{"formula": "fcc Sr", "xc": "DFT (r2SCAN)", "formation energy [eV per atom]": 0.00}
{"formula": "cubic CsSrCl3", "sg": "Pm-3m", "xc": "DFT (r2SCAN)", "formation energy [eV per atom]": -2.62}
{"formula": "L12 TiNi3", "experiment": "TiNi3 (P63/mmc): formation enthalpy -140.16 kJ/mol (298 K)", "xc": "BEEF-vdW", "formation energy [eV per atom]": -0.46}
{"formula": "orthorhombic FeO(OH)", "sg": "I212121", "experiment": "FeO(OH) (goethite, Pnma): formation enthalpy -133.85 kcal/mol (298 K)", "xc": "r2SCAN+U", "formation energy [eV per atom]": -1.30}
{"formula": "HSi2O3Cl", "sg": "P1", "xc": "optB86b-vdW", "formation energy [eV per atom]": -2.08}
{"formula": "tetragonal SrBiO2Br", "sg": "I4mm", "xc": "r2SCAN+rVV10", "formation energy [eV per atom]": -2.14}
{"formula": "orthorhombic Cr3VS6", "sg": "Imm2", "xc": "DFT (r2SCAN)", "formation energy [eV per atom]": -1.03}
{"formula": "FeB2O3F2", "sg": "Cmc21", "xc": "r2SCAN+U", "formation energy [eV per atom]": -2.58}
{"formula": "orthorhombic Nb9B2C7", "sg": "Cmmm", "xc": "DFT (r2SCAN)", "formation energy [eV per atom]": -0.69}
{"formula": "RbRuO3", "sg": "Fd-3m", "xc": "DFT (r2SCAN)", "formation energy [eV per atom]": -1.32}
{"formula": "tetragonal Bi2O2Se", "sg": "I4/mmm", "experiment": "formation enthalpy -437.7 kJ/mol (298 K, temperature dependence of measured decomposition pressure)", "xc": "vdW-DF-cx", "formation energy [eV per atom]": -1.06}
{"formula": "Cs2KBiF6", "sg": "Fm-3m", "xc": "r2SCAN+rVV10", "formation energy [eV per atom]": -2.89}
{"formula": "trigonal Ca2YH7", "sg": "P3m1", "xc": "DFT (r2SCAN)", "formation energy [eV per atom]": -0.66}
{"formula": "tetragonal Pd2TiBO5", "sg": "P4/nmm", "xc": "DFT (r2SCAN)", "formation energy [eV per atom]": -1.75}
{"formula": "Ta5Ir4Pd", "sg": "P4/mmm", "xc": "DFT (r2SCAN)", "formation energy [eV per atom]": -0.58}
{"formula": "monoclinic Sr2SiSe4", "sg": "P21/m", "xc": "HSEsol", "formation energy [eV per atom]": -1.56}